Compound; Space group; Method; Static permittivity; observed
BiAgO2; P2_1/m; r2SCAN and r2SCAN+rVV10; 21.5; -
orthorhombic silicon diphosphide; Pnma; r2SCAN and r2SCAN+rVV10; 9.2; SiP2 (orthorhombic layered, Pnma): static permittivity 8.1 (film, along c, Hall carrier density versus top gate voltage)
TaSr3NaO6; R-3c; r2SCAN; 16.4; -
trilithium heptaphosphide; P2_12_12_1; r2SCAN; 9.8; -